How well do first-principles methods describe vacancy-ordered double perovskite Cs2WCl6?

### Highest zone-center phonon (calculated without LO-TO splitting)
| source | value | notes |
|---|---|---|
| r2SCAN+U+rVV10 | 335 cm⁻¹ | calculated |
| PBEsol | 341.3 cm⁻¹ | calculated |
| experiment | 345 cm⁻¹ | powder, Raman |

### Volume
| source | value | notes |
|---|---|---|
| BLYP | 35.48 Å³/atom | calculated |
| AM05 | 31.69 Å³/atom | calculated |
| PET-OMat-S (machine-learned potential) | 33.09 Å³/atom | calculated |
| LDA | 25.24 Å³/atom | calculated |
| r2SCAN+rVV10 | 29.31 Å³/atom | calculated |
| PBEsol | 28.81 Å³/atom | calculated |
| r2SCAN+U+rVV10 | 29.53 Å³/atom | calculated |
| PW91 | 32.54 Å³/atom | calculated |
| r2SCAN | 30.3 Å³/atom | calculated |
| r2SCAN+U | 31.32 Å³/atom | calculated |
| revTPSS | 31.22 Å³/atom | calculated |
| PBE | 32.63 Å³/atom | calculated |
| revPBE | 37.51 Å³/atom | calculated |
| PET-MAD-S 1.6 (machine-learned potential) | 29.81 Å³/atom | calculated |
| experiment | 29.87 Å³/atom | 293 K, diffraction |

### Formation energy
| source | value | notes |
|---|---|---|
| PBE | -1.402 eV/atom | calculated |
| MACE-MPA-0 (machine-learned potential) | -1.558 eV/atom | calculated |
| PBEsol | -1.448 eV/atom | calculated |
| PET-OMAD-S (machine-learned potential) | -1.43 eV/atom | calculated |
| SevenNet-l3i5 (machine-learned potential) | -1.467 eV/atom | calculated |
| r2SCAN+U | -1.711 eV/atom | calculated |
| r2SCAN+rVV10 | -1.777 eV/atom | calculated |
| r2SCAN | -1.618 eV/atom | calculated |
| PET-MAD-S 1.6 (machine-learned potential) | -1.626 eV/atom | calculated |
| PW91 | -1.449 eV/atom | calculated |
| r2SCAN+U+rVV10 | -1.737 eV/atom | calculated |
| experiment | -1446 kJ/mol, or -1.665 eV/atom | formation enthalpy, 298 K, combustion calorimetry |